Calculated properties

Crystal; Space group; Case; Theory; Remark; Result; lab value
L12 ZrIr₃; Pm3̄m; -; DFT (PBEsol); -; intrinsic resistivity at 300 K 10.2 μΩ cm; -
HfTiC; R3m; -; DFT (PBEsol); -; "lowest optical phonon frequency at Γ (imaginary shown as negative) 212.1 cm-1; ab-plane electron-phonon resistivity at 300 K 21.90 μΩ cm; c-axis electron-phonon resistivity at 300 K 39.27 μΩ cm; λ 0.350; mean free path l_e of conduction electrons at 300 K 5.734 nm"; -
B₂AsSb; R3m; at 8 GPa; DFT (PBEsol); -; ΔV/V_0 -5.756 %; -
B1 ScAs; -; -1.2% biaxial strain in the (001) plane; DFT (PBEsol); -; "c-axis resistivity scaling figure of merit (ρ_0λ) 36.37 10⁻¹⁶ Ω m²; energy relative to the unstrained structure 4.410 meV atom⁻¹; average in-plane stress (tensile positive) -3.057 GPa"; -
zinc-blende CdTe; -; +2% biaxial strain in the (001) plane; DFT (PBEsol); -; "aggregate compressional wave velocity V_P 3.164 km s⁻¹; polycrystalline transverse sound velocity 1.563 km s⁻¹; θ_D from elastic constants 160.3 K"; unstrained CdTe (zincblende, F-43m): longitudinal speed of sound = 3.35 km/s, transverse speed of sound = 1.7 km/s (300 K), Debye temperature = 160 K (calorimetric, low-temperature limit)
TiNiSi; F4̄3m; -; HSE06 hybrid DFT; -; theoretical lowest direct bandgap 1.809 eV; -
2H-CuScO₂; -; -; DFT (PBEsol); -; "density 4.658 g/cm^3; mean nearest-neighbor separation 1.888 angstrom; unit-cell parameter a 3.199 angstrom; c lattice constant 11.30 angstrom; average Sc-site bond length (6 nearest neighbors) 2.105 angstrom"; a = 3.218, c = 11.405 Å (250 K, diffraction)
TiTaNb₂; Fm3̄m; -; DFT (PBEsol); -; cell volume per atom 17.2 Å³/atom; -
rutile SnO2; P42/mnm; at 4 GPa; GW (G0W0@PBE); -; theoretical electronic band gap 2.50 eV; SnO2 (P42/mnm) at ambient pressure: band gap = 3.6 eV (300 K, optical)
L12 LaSn₃; Pm3̄m; -; r2SCAN meta-GGA; doubtful; "average DOS within approximately ±0.2 eV of the Fermi level 0.560 states/eV per atom; average v_F 6.575 10⁵ m/s"; -
ZrS; P6̄m2; on the lattice of TiS; optB88-vdW; -; lowest optical phonon frequency at Γ (imaginary shown as negative) 419.1 cm-1; -
anti-CdI2-type Ti₂O; -; -; r2SCAN meta-GGA; -; "ab-plane electron-phonon resistivity at 300 K 27.69 μΩ cm; c-axis electron-phonon resistivity at 300 K 12.46 μΩ cm; λ 0.247; mean free path l_e of conduction electrons at 300 K 8.318 nm"; -